DFT results

When Ca2MgSi2O7 (P-421m) is calculated with DFT (PBE), the K_0 is 85 GPa. Experiment gives Ca2MgSi2O7 (P-421m) a bulk modulus of 93.5 GPa (powder, synchrotron X-ray diffraction). We ran r2SCAN, Reuss's bound at 300 K on Rh (Fm-3m) and found that its K_0 is 270 GPa. Experiment gives it a bulk modulus of 280.1 GPa (fcc). We ran r2SCANh on Sr2YTaO6 (P2_1/c) and found that its ε(0) is 25.4. As measured, Sr(Y0.5Ta0.5)O3 (alloy, perovskite) has a static permittivity of 28 (ceramic, microwave frequency). When Tl2O3 (Ia-3) is calculated with PBE0, the calculated smallest direct band-gap energy E_g,dir is 0.91 eV. Experiment gives it a band gap of 1.6 eV (avicennite). When Co2Si (Pnma) is calculated with DFT (PBE), the lattice parameter a is 4.884 Å, the length of lattice vector b is 3.712 Å and the unit-cell parameter c is 7.042 Å. Experimentally, Co2Si (Pnma) has a = 4.918, b = 3.738, c = 7.109 Å (diffraction, on the paper's own axes). When NaMnF3 (Pnma) is calculated with BLYP, the elastic tensor component C33 is 87.9 GPa, the elastic tensor component C44 is 21.2 GPa and the elastic tensor component C66 is 23.8 GPa. We ran rVV10, Reuss's bound, as under hydrostatic pressure on PbBrF (P4/nmm) and found that its K_0 is 46 GPa. We ran PBE+D3 on KNb3O8 (Cmcm) and found that its volume per atom is 15.2 Å^3/atom. When KNb3O8 (Cmcm) is measured, the volume is 14.91 Å³/atom (diffraction). When tetragonal Na3SbS4 is calculated with BLYP, the volume per atom is 28.1 Å^3/atom. Experimentally, it has a volume of 23.39 Å³/atom (diffraction). When tetragonal CsAuBr3 perovskite (I4/mmm) is calculated with vdW-DF2, the heat of formation is -0.99 eV atom⁻¹. We ran r2SCAN+D3 on Au (Fm-3m) and found that its effective isotropic shear modulus μ is 21.7 GPa, its isotropic modulus of elasticity E is 62.2 GPa, its aggregate Poisson's ratio is 0.438, its elastic tensor component C11 is 182 GPa, its elastic tensor component C12 is 158 GPa and its elastic tensor component C13 is 158 GPa. Experiment gives it a shear modulus of 28 GPa (hard), a Young's modulus of 78 GPa (isotropic), a Poisson's ratio of 0.43, a C11 of 190 GPa (fcc, 298 K) and a C12 of 157 GPa (fcc). When Co3O4 (Fd-3m) is calculated with PBE+U (remark: without LO-TO splitting), the highest-frequency Γ mode without LO–TO splitting is 675 cm⁻¹. In experiments on it, the highest zone-centre phonon is 691 cm⁻¹ (spinel, 312 K, A1g, Raman-active modes only). We ran HSE06+D3 on chalcopyrite CuAlS2 (I-42d) and found that its volume per atom is 17.9 Å^3/atom. When CuAlS2 (I-42d) is measured, the volume is 18.57 Å³/atom (diffraction). When LuCoC2 (Amm2) is calculated with r2SCAN+rVV10, the sound velocity, longitudinal is 5.97 km/s, the transverse elastic wave velocity is 3.41 km/s and the T_Debye is 499 K. When LuCoC2 (Amm2) is measured, the Debye temperature is 444 K (orthorhombic CeNiC2-type, calorimetric, low temperature specific heat). When CsSnI3 (Pnma) is calculated with r2SCAN+D4 (remark: it relaxed far from the starting structure), the heat of formation is -1.06 eV atom⁻¹. We ran hybrid DFT (HSE06) on TlHgCl3 (Pnma) and found that its lattice parameter a is 9.895 Å, its length of lattice vector b is 4.491 Å and its unit-cell parameter c is 14.244 Å. Experiment gives it a = 9.16, b = 4.355, c = 14.04 Å (powder X-ray diffraction, on the paper's own axes). We ran optB86b-vdW on tiemannite (HgSe) and found that its heat of formation is -0.13 eV atom⁻¹. Experimentally, it has a formation enthalpy of -59 kJ/mol (cubic). When rutile-type CoF2 is calculated with revTPSS, the lattice parameter a is 4.699 Å and the unit-cell parameter c is 3.197 Å. When it is measured, a = 4.7, c = 3.18 Å (rutile). When W (Im-3m) is calculated with hybrid DFT (HSE06), the elastic tensor component C33 is 596 GPa, the elastic tensor component C44 is 172 GPa and the elastic tensor component C66 is 172 GPa. Experiment gives W (Im-3m) a C44 of 152 GPa (single crystal, 298 K). When La10OSe14 (I4_1/acd) is calculated with DFT (PBE), the lattice parameter a is 16.003 Å and the unit-cell parameter c is 21.188 Å. In experiments on it, a = 15.92, c = 21.065 Å (293 K, diffraction). When Cs2Sb (Pnma) is calculated with BEEF-vdW, the lattice parameter a is 16.788 Å, the length of lattice vector b is 6.564 Å and the unit-cell parameter c is 11.531 Å. In the lab, it shows a = 15.985, b = 6.319, c = 10.995 Å (diffraction, on the paper's own axes). When NaCl-type YSb is calculated with r2SCANh, the K_0 is 64 GPa. When YSb (Fm-3m) is measured, the bulk modulus is 58 GPa (synchrotron powder X-ray diffraction under pressure). When cubic SrF2 is calculated with r2SCAN-L, the volume per atom is 16.2 Å^3/atom. Measurements on it find a volume of 15.54 Å³/atom (diffraction). We ran r2SCANh on garnet-type Co3Al2Si3O12 and found that its K_0 is 192 GPa. We ran DFT (PBEsol) on D024 TiPd3 and found that its volume per atom is 14.5 Å^3/atom. In experiments on TiPd3 (Pm-3m), the volume is 13.94 Å³/atom (diffraction). When α-KHF2 (I4/mcm) is calculated with DFT (PBE), the volume per atom is 14.3 Å^3/atom. As measured, it has a volume of 13.68 Å³/atom (diffraction). When orthorhombic CsPbBr3 is calculated with r2SCAN+D4, the lattice parameter a is 8.436 Å, the length of lattice vector b is 11.762 Å and the unit-cell parameter c is 8.049 Å. Experimentally, it has a = 8.258 Å (powder XRD, on the paper's own axes). When cubic SiP2O7 (Pa-3) is calculated with r2SCAN+rVV10 (remark: the highest polar mode's), the zone-center TO phonon frequency is 1226 cm⁻¹. We ran LAK on monoclinic LaPO4 and found that its heat of formation is -3.33 eV atom⁻¹. In the lab, it shows a formation enthalpy of -1912.5 kJ/mol (monoclinic, 298 K). When YNiSi3 (Cmmm) is calculated with optB86b-vdW, the lattice parameter a is 3.927 Å, the length of lattice vector b is 20.961 Å and the unit-cell parameter c is 3.944 Å. As measured, it has a = 3.93, b = 21.021, c = 3.96 Å (single crystal, single-crystal X-ray diffraction, on the paper's own axes). We ran DFT (r2SCAN) on AlB2-type CrB2 (P6/mmm) and found that its Cr spin moment is 1.91 Bohr magnetons. Experiment gives it an ordered moment of 0.5 μB (hexagonal C32 (AlB2-type), single crystal, for Cr, neutron scattering). When Ba5(BO3)3F (Pnma) (on the r2SCAN structure) is calculated with r2SCAN0, the calculated VBM–CBM gap is 6.70 eV. Experiment gives it an optical gap of 5.3 eV (orthorhombic, Sr5(BO3)3F type, single crystal, 300 K, optical absorption).